First-principles data

Compound  Symmetry  System  Method  Result  measured
SnCaF6  R-3, rhombohedral  -  DFT-r2SCAN  splitting between the lowest and next conduction bands at the conduction band minimum 4.33 eV; minimum energy spacing between the highest and second-highest valence bands near the band edge 0.00 eV; effective hole mass m_h* along the direction of smallest mass 31.87 m_e; hole effective mass in the heaviest direction 32.56 m_e; energy separation between the VBM and the opposite-spin valence band edge 0.00 eV; VB1–VB2 splitting at the VBM 0.07 eV  -
Nb2Ti2Sb2N3  P-3m1, trigonal  -  DFT-r2SCAN  magnetic moment per atom 0.00 μ_B/atom  -
Ce2Sr3O6  C2/m, monoclinic  -  DFT-r2SCAN  modulus of rigidity (G) 40 GPa; tensile modulus 103 GPa  -
BiNa2KO4  P2/c, monoclinic  gap: HSE06  the Bethe-Salpeter equation (on r²SCAN's bands)  S_1 exciton binding energy (BSE) 0.885 eV; splitting between the lowest singlet and the lowest bright exciton 348 meV; splitting between the lowest singlet and the first non-dark singlet 0.000 meV; total oscillator strength density of the lowest-lying bright exciton 0.49 per nm³; oscillator strength of the first bright exciton along its strongest polarization direction 1.5 per nm³; ΔE_ST 331.3 meV  -
Pt2Ni11B12  C2/m, monoclinic  (001) face, slab: large  DFT-r2SCAN  E_ad of H using r²SCAN -0.40 eV; E_ad of S using r²SCAN -1.25 eV; E_ads(H) − E_ads(S) (r2SCAN) 0.85 eV  -
LiGa4Al12As16  I-43m  -  DFT-r2SCAN  magnetic moment per atom 0.00 μ_B/atom  -
BaRh6SiAs3  P-6m2  -  DFT-r2SCAN  magnetic moment per atom 0.00 μ_B/atom  -
NbLiTeO6  R3, rhombohedral  -  DFT-r2SCAN  formation energy from the elements -1.99 eV atom⁻¹  -
Sc4Se3SCl4  P2/c  -  r²SCAN+D4  modulus of rigidity (G) 19 GPa; tensile modulus 47 GPa  -
Nb6K3O16  C2/m, monoclinic  -  DFT-r2SCAN  cell volume per atom 15.0 Å³/atom  -
Na2SrO2  P-3m1  -  r²SCAN+rVV10  modulus of rigidity (G) 45 GPa; tensile modulus 111 GPa  -
InSc2Se  P63/mmc, hexagonal  (10-10) face  DFT-r2SCAN  specific surface energy 0.71 J m-2  -
chalcopyrite BeSiP2  -  -  r²SCAN+rVV10  formation energy from the elements -0.45 eV atom⁻¹  -
Nd4SmTbTa2N8  C2/m  -  DFT-r2SCAN  mass density 9.71 g/cc; formation energy with respect to competing phases 52 meV atom⁻¹; total DOS at the Fermi energy 0.25 per eV per atom  -
Ni12Co8Mg3B6  Fm-3m, cubic  -  DFT-r2SCAN  calculated energy gap 0.00 eV  -
B-Ta2O5  C2/c  -  DFT-HSE06  calculated smallest direct gap 4.92 eV; calculated band gap including spin-orbit coupling 4.70 eV; mass density 8.73 g/cc; formation energy with respect to competing phases 9 meV atom⁻¹  Ta2O5 (Amm2): band gap = 4.0 eV (powder, diffuse reflectance); Ta2O5 (L (β), orthorhombic, P21212): density = 8.31 g/cm³ (11-fold superstructure cell, X-ray density)
CsSc3Zr4N8  P2/m  -  r²SCAN+rVV10  formation energy from the elements -1.93 eV atom⁻¹  -
LiBaAgSiS4  I-4  -  DFT-r2SCAN  magnetic moment per atom 0.00 μ_B/atom  -
SrIn2P4S12  P2, monoclinic  -  r²SCAN+rVV10  modulus of rigidity (G) 13 GPa; tensile modulus 34 GPa  -
Li2BiSbO6  P2/c  -  DFT-r2SCAN  incompressibility 101 GPa  -
Ga4Na3KO8  P-4, tetragonal  -  DFT-HSE06  formation energy from the elements -1.91 eV atom⁻¹  -
WBSe3  R3m, rhombohedral  -  HSEsol  calculated smallest direct gap 2.21 eV; calculated band gap including spin-orbit coupling 1.62 eV; mass density 7.55 g/cc; formation energy with respect to competing phases 8 meV atom⁻¹  -
EuAg3MgIr3(SO4)8  C2/m  -  DFT-r2SCAN  cell volume per atom 12.6 Å³/atom  -
CuSiP2  I-42d, tetragonal  (110) face  DFT-r2SCAN  work function Φ 5.35 eV  -